Calculated properties

| Compound | Space group | System | expt. | Theory | Remark | Volume [Å³/atom] |
|---|---|---|---|---|---|---|
| CdZn$_{3}$S$_{2}$Te$_{2}$ | Cmm2 | +1% biaxial strain in the (010) plane | - | PET-MAD-S 1.6 (machine-learned potential) | - | 26 |
| NaCl-type InSb | - | -1% uniaxial strain along [111] | unstrained InSb (F-43m): volume = 33.85 Å³/atom (diffraction) | PBEsol | - | 28 |
| ReW2NbSe8 | Pmm2 | - | - | GFN1-xTB (tight binding) | doubtful: it relaxed to a cell whose proportions differ from the given one's by over 8% | 18 |
| TiSnS$_{4}$ | P-3m1 | +1.6% biaxial strain in the (0001) plane | - | PBE+D3(BJ) | - | 21 |
| CoTiSn | P6$_{3}$/mmc | +1% biaxial strain in the (10-10) plane | unstrained CoTiSn (F-43m): volume = 17.97 Å³/atom (diffraction) | PET-OMAD-S (machine-learned potential) | - | 15 |
| In$_{6}$N$_{5}$P | Cm | - | - | GFN1-xTB (tight binding) | - | 19 |
| MoSiAs | P4/nmm | - | - | PET-OMAD-S (machine-learned potential) | - | 15 |
| Mg2CoAg | P4/mmm | - | - | PET-OMat-S (machine-learned potential) | - | 16 |